Simulation summary

* α-quartz SiO2 (space group P3221): vdW-DF-C09 formation energy -2.77 eV per atom [lab value: formation enthalpy = -910.94 kJ/mol, or -3.1471 eV/atom (alpha, 298 K)]
* cubic CaF2: PBE+D3(BJ) volume 13.6 Å³ per atom [lab value: volume = 13.59 Å³/atom (diffraction)]